Simulation summary

DFT-PBEsol predicts that hexagonal Ta$_2$Ni$_3$Si (space group P6$_3$/mmc) has an incompressibility of 248 GPa.
hybrid DFT (HSE06) gives trigonal Li$_3$LaSb$_2$ (space group P-3m1) a calculated energy gap of 0.4 eV.
hybrid DFT (HSE06) gives monoclinic P$_2$Te$_2$O$_9$ (space group Cc) a calculated energy gap of 5.1 eV. When P2Te2O9 (Cc) is measured, the band gap is 4.3 eV.
r²SCAN+D4 gives α-mercurous molybdate a ΔE$_f$ of -1.4 eV/atom.
r²SCAN, with independent particles gives tetragonal Th$_2$Tl$_3$ (space group P4/m) a 365 nm k value of the film of 2.53 and a refractive index n of the film at 365 nm of 1.99.
Boltzmann equation in r²SCAN, with Sc's mass set to 167.3 gives Sr2ScNbO6 (space group P21/c) (temperature: 300, mass of: Sc, mass: 167.3) an off-diagonal share of the phonon thermal conductivity at 300 K from r2SCAN Boltzmann transport with one atomic species assigned a different mass of 16.00 %, a four-phonon contribution to the total scattering rate of heat-carrying phonons at 300 K with one element's mass modified (BTE, r2SCAN) of 13.0 %, a phonon MFP at 50% κ$_L$ accumulation at 300 K from the r2SCAN BTE with the atomic mass of one element modified of 14.8 nm, a lattice thermal conductivity along the a axis at 300 K from the Boltzmann transport equation in r2SCAN with the atomic mass of one element changed of 3.27 W/m·K, a r2SCAN lattice thermal conductivity κ$_{lat}$ in the b direction at 300 K from the Boltzmann transport equation with one element's mass altered of 3.43 W/m·K and a r²SCAN Boltzmann transport lattice thermal conductivity κ$_{lat}$ along c at 300 K with an artificial mass for one element of 3.22 W/m·K.
DFT (r2SCAN) predicts that the (010) surface of LiMn3O6 (space group Cm) has a surface energy per unit area of 1.8 J m-2.
r²SCAN+rVV10 predicts that monoclinic Cu$_2$ZnSiSe$_2$S$_2$(001) (space group C2) (remark: may be polar) has a surface energy per unit area of 0.7 J m-2.
r²SCAN+DMFT at 600 K with a fixed double counting, paramagnetic, from the conductivity under 0.5 eV gives ScCo (space group Pm-3m) (double counting: fixed, bands: r2scan, kelvin: 600, wavelength: 5000) an effective plasma frequency ω$_p$ from the DMFT optical spectral weight below 0.5 eV of 4.45 eV.
hybrid DFT (HSE06) gives ilmenite-type ZnSnO3 (space group R-3) a calculated lowest direct bandgap of 3.44 eV. Experiment gives it an optical gap of 3.7 eV (at an unstated temperature, by optical absorption).
DFT (r2SCAN) predicts that orthorhombic Pr$_3$NiGa (space group Pmc2$_1$) (spin-orbit: if heavy) has an electron-phonon resistivity at 300 K along the direction of highest conductivity of 175.52 micro-ohm cm, a maximum-to-minimum directional resistivity ratio of 1.39, a phonon-limited resistivity at 77 K from the Ziman formula (r2SCAN, including any spin-orbit correction) of 45.42 micro-ohm cm, a (1/ρ)(dρ/dT) of the phonon-limited resistivity at 300 K in r2SCAN with any SOC correction of 0.341 % per K, a τ$_{Drude}$ (300 K, r2SCAN, SOC-corrected where applicable) of 4.0 fs and a plasma frequency ω$_p$ (r²SCAN, with any spin-orbit correction) of 2.44 eV.
hybrid DFT (HSE06) gives cubic perovskite AgMgF$_3$ (space group Pm-3m) a calculated energy gap of 4.2 eV.
r²SCAN+rVV10, from the optical spectrum gives tetragonal In$_4$SbTe$_3$ (space group I4/mmm) an intraband plasma energy ħω_p of 6.20 eV.
DFT (r2SCAN) gives T2-Nb$_5$SiB$_2$ a spectral width of the hyperbolic region of 0.00 eV, a C* (CIE L*C*h) of 3, a perceptual lightness L* of 77, a color coordinate a* of -1, a yellowness (b*) of 3 and a smallest principal plasma frequency ħω_p of 2.96 eV.
DFT (r2SCAN) gives orthorhombic EuAl$_2$S$_4$ (europium thioaluminate) (space group Cccm) a TDDFT absorption depth at 30.4 nm of 79.6 nm, a TDDFT absorption depth at 58.4 nm of 20.7 nm, a TDDFT reflectance at 30.4 nm of 0.35 % and a TDDFT reflectance at 58.4 nm of 5.5 %.
optB86b-vdW gives trigonal LaMg$_2$Bi$_2$ (space group P-3m1) a net magnetization of 0.0 μB per atom.
DFT (r2SCAN) gives rhombohedral Zr$_2$BS (space group R-3m) a net magnetization of 0.0 μB per atom.
BEEF-vdW, on RPBE's structures predicts that hexagonal Mg$_2$PtSi(0001) (space group P6$_3$/mmc) has an OH adsorption energy (BEEF-vdW) of -1.89 eV.
DFT (r2SCAN) gives ilmenite-type MgSnO3 (space group R-3) an electronic dielectric constant of 3.57, a lowest optical phonon frequency of 160 cm⁻¹ and a highest zone-centre vibrational frequency including the LO shift of 693 cm⁻¹.
evGW0 gives monoclinic LaIn$_3$N$_4$ (space group Cm) a calculated energy gap of 0.7 eV.
Boltzmann equation in r²SCAN+U gives hexagonal Zn$_2$Ti$_3$O$_8$ (space group P6$_3$mc) a proportion of κ$_{lat}$ due to intermode phonon tunnelling at 300 K (Boltzmann transport, r²SCAN+U) of 21.69 %, a maximum-to-minimum directional phonon thermal conductivity ratio at 300 K from r²SCAN+U of 1.43, a r2SCAN+U phonon thermal conductivity at 300 K in the direction of poorest heat conduction of 3.08 W/m·K, an average frequency-normalised phonon broadening at 300 K at the r2SCAN+U level of 5.1 % and a Tr(κ$_{ph}$)/3 at 300 K from the phonon Boltzmann equation at the r2SCAN+U level of 3.96 W/m·K.
DFT (r2SCAN) predicts that SmNiSb2 (space group P4/nmm) (remark: 4f moments left out) has a net magnetization of 0.0 μB per atom.
DFT (r2SCAN) gives cubic AlNb$_3$N$_4$ (space group Pm-3m) a G of 69 GPa and an E of 191 GPa.
hybrid DFT (HSE06) gives monoclinic CdGeO$_3$ (cadmium metagermanate) (space group C2/c) a calculated lowest direct bandgap of 3.48 eV, a calculated E$_g$ (with SOC) of 3.32 eV, a calculated density of 5.86 g/cm³ and an energy above the lowest-energy combination of other phases of 1 meV atom⁻¹. When CdGeO3 (C2/c) is measured, the density is 5.7 g/cm³ (diopside type, direct density measurement).
r²SCAN+rVV10 gives a (001)-oriented surface of triclinic Al$_2$Si$_4$O$_{10}$(O$_2$) (space group P-1) a surface energy per unit area of 0.1 J m-2.
DFT (r2SCAN) predicts that orthorhombic ScZrGe$_4$ (space group Pmmn) (spin-orbit: if heavy) has a r2SCAN resistivity of a square wire of width 8 nm at 300 K, including any spin-orbit correction of 34.8 micro-ohm cm.
r²SCAN+U, from the elastic constants predicts that monoclinic Tm$_2$CuO$_4$ (space group P2$_1$/c) has a polycrystalline longitudinal sound velocity of 5.29 km s⁻¹, a shear-wave speed in the polycrystal of 2.68 km s⁻¹ and an elastic Debye temperature of 377 K.
hybrid DFT (HSE06) predicts that cubic Cr$_4$GeSe$_8$ (space group F-43m) has a calculated energy gap of 0.0 eV.
DFT (r2SCAN) predicts that NbW2Mo8 (space group C2/m) has a net magnetization of 0.0 μB per atom.
r²SCAN, of the electrons alone, at long wavelengths predicts that cubic SiN$_2$ (space group Pa-3) has a birefringence δ of 0.000 and an index of refraction (n) of 2.281.
DFT (r2SCAN) predicts that tetragonal Hf$_3$SiO$_8$ (space group I-42m) has a ΔE$_f$ of -3.6 eV/atom.
r²SCAN+rVV10 predicts that orthorhombic ordered Mg$_{0.5}$Zn$_{0.5}$S (space group Pna2$_1$) has a smallest principal value of the conduction-band effective mass tensor of 0.24 m0, an electron effective mass in the heaviest direction of 0.26 m0, a CB to CB+1 separation ΔE at the CBM k-point of 0.96 eV, a smallest splitting between the lowest and next conduction bands near the conduction band minimum of 0.87 eV, an energy separation between the CBM and the opposite-spin conduction band edge of 0.00 eV and a smallest principal effective mass of holes of 1.45 m0.